DFT (PBEsol) gives Ti<sub>3</sub>O<sub>4</sub> [No. 69] an average volume per atom of 9.7 Å3/atom.
r2SCAN+rVV10 predicts that Hf5Te4 [I4/m] has an average volume per atom of 23.8 Å3/atom.
DFT (PBEsol) gives ordered Mg<sub>0.25</sub>Cd<sub>0.75</sub>B<sub>2</sub> [No. 191] an average volume per atom of 10.5 Å3/atom.
HSE06+D3 gives TaNb<sub>2</sub>Se<sub>6</sub>H<sub>3</sub> [No. 8] an average volume per atom of 16.7 Å3/atom.
PET-OMat-S (machine-learned potential) gives MnPdP [No. 129] an average volume per atom of 13.2 Å3/atom.
DFT (PBEsol) gives CdAuSn [No. 216] an average volume per atom of 23.0 Å3/atom.
EAM (force field) predicts that FeCo<sub>4</sub> [No. 87] has an average volume per atom of 11.2 Å3/atom.
r2SCAN meta-GGA predicts that Mn<sub>3</sub>Re<sub>3</sub>Cd<sub>2</sub>Ge<sub>4</sub> [No. 65] has an average volume per atom of 17.7 Å3/atom.
DFT (PBEsol) predicts that Cu<sub>3</sub>AgSb<sub>4</sub>S<sub>8</sub> [No. 6] has an average volume per atom of 20.6 Å3/atom.
r2SCAN meta-GGA gives Mn3CrGa2 [Amm2] an average volume per atom of 11.6 Å3/atom.
MACE-MPA-0 (machine-learned potential) gives NbTi<sub>2</sub>C<sub>3</sub> [No. 164] an average volume per atom of 10.6 Å3/atom.
DFT (PBEsol) predicts that Cs<sub>6</sub>AgAu<sub>3</sub>I<sub>2</sub> [No. 5] has an average volume per atom of 50.0 Å3/atom.
SevenNet-0 (machine-learned potential) predicts that NbPtCu3Ni [R3m] has an average volume per atom of 13.0 Å3/atom.
AM05 gives ordered Cs<sub>0.25</sub>K<sub>0.75</sub>Au [No. 229] an average volume per atom of 31.6 Å3/atom.
In experiments on Cs3GaAs2 (P21/c), the volume is 40.30 Å³/atom (diffraction). MS0 predicts that Cs3GaAs2 [C2/c] has an average volume per atom of 46.5 Å3/atom.
r2SCAN meta-GGA gives Ag<sub>2</sub>Pd<sub>4</sub>Al [No. 1] an average volume per atom of 15.4 Å3/atom.